Simulation summary

formula	symmetry	case	theory	remark	result	lab value
Lu1 O3 Y1	P3m1, #156	+2.4% axial strain in the [0001] direction	PBEsol	-	calculated energy band gap 4.30 eV	-
Ru3 Si2 Y1	P6/mmm, #191	-1% isotropic strain within the (11-20) plane	PBEsol	-	volume per atom 15.6 A^3/atom	-
fluorite-type CoSi2	Fm-3m	-0.8% biaxial strain in the (110) plane	GFN1-xTB (tight binding)	-	strain energy 1.294 meV/atom; average in-plane stress (σxx + σyy)/2 (tensile > 0) -1.931 GPa	-
F5 Li1 V1	C2/c, #15	non-spin-polarized	PBE0	-	calculated energy band gap 0.00 eV	-
1T-SnSe2	P-3m1	+5.4% shear strain between [1-100] and [0001]	HSE06@PBE	-	calculated minimum direct energy gap 1.793 eV	unstrained SnSe2 (CdI2 type (C6), P-3m1): smallest direct gap 1.62 eV (direct transition, optical absorption)
K3NaCr2O8	P-3m1	-2% uniaxial strain along [0001]	PBE	-	strain averaged over the two transverse directions 0.396 %	-
C2 Ge5 Si3	Cm, #8	-	PET-OMat-S (machine-learned potential)	-	volume per atom 17.4 A^3/atom	-
Al1 As1 Ga1 Sb1	P3m1, #156	+1.6% biaxial strain parallel to (0001), zero out-of-plane strain	LDA	without LO-TO splitting	maximum zone-center phonon frequency (no LO-TO splitting) 315 cm⁻¹	-
As1 In3 Sb2	P3m1, #156	-	SevenNet-l3i5 (machine-learned potential)	-	volume per atom 34.3 A^3/atom	-
Cd1 Cl6 Pb2	P3m1, #156	-	rev-vdW-DF2	-	enthalpy of formation -1.22 eV per atom	-
B1 Ga1 N2	P3m1, #156	-	PET-OMAD-S (machine-learned potential)	-	lowest optical-branch frequency at the BZ center (negative for an imaginary mode) 253.3 cm⁻¹	-
Hf1 O6 Sn1 Sr2	Fm-3m, #225	-	HSE06@PBE	-	calculated minimum direct energy gap 5.484 eV	-
platinum disulfide (PtS2)	P-3m1, #164	-1.5% strain along [11-20], no Poisson relaxation	PBE+D3(BJ)	without LO-TO splitting	maximum zone-center phonon frequency (no LO-TO splitting) 336 cm⁻¹	PtS2 (P-3m1): highest zone-centre phonon 343 cm⁻¹ (film, Raman)
Al3 Cr1 O6	R3, #146	at p = 3 GPa	PBE+U	-	net magnetization 0.30 μB/atom	-
Pt1 Si1 V1	P-62m, #189	-	r²SCAN+rVV10	not the ground state; doubtful: it includes the strain energy of another functional's geometry	enthalpy of formation -0.72 eV per atom	-
N2 Sr1 Zn2	P-3m1, #164	-	LDA	-	electron effective mass m* 0.07 m0	-
Nb1 Se1 Te1	-	two-dimensional structure	PBE	-	density of states N(E) averaged over approximately EF ± 0.2 eV 0.879 states/eV per atom	-
Ta4CN3	Pm-3m	-	SevenNet-l3i5 (machine-learned potential)	-	B0 345 GPa	-
Co1 Cu9 Pt2	P4/mmm, #123	-	EAM (force field)	without LO-TO splitting	maximum zone-center phonon frequency (no LO-TO splitting) 285 cm⁻¹	-
Al1 Ga2 In1 N6 Y2	P1, #1	P1-type order, 43% pairs of dissimilar atoms	r²SCAN+D3(BJ)-ATM	-	energy per atom referenced to the P1-ordered phase with 71% unlike pairs 0.639 meV/atom	-
Ag1 Li1 Mn2 O4	P2/m, #10	ferromagnetic order	PBE	-	enthalpy of formation -1.40 eV per atom	-
B2 CuPd	-	+2% isotropic strain within the (001) plane	AM05	-	mean Fermi velocity ⟨vF⟩ 3.804 10⁵ m/s; strain energy 3.970 meV/atom; average in-plane stress (σxx + σyy)/2 (tensile > 0) 2.069 GPa	-
Pb4 S3 Sn1 Te2	I4mm, #107	+2% axial strain in the [110] direction	LDA	doubtful: the gap is so narrow that the bands may be crossed or inverted	calculated energy band gap 0.11 eV	-
L12 PdCu3	-	+2% biaxial strain parallel to (111), zero out-of-plane strain	PET-OMAD-S (machine-learned potential)	without LO-TO splitting	maximum zone-center phonon frequency (no LO-TO splitting) 227 cm⁻¹	-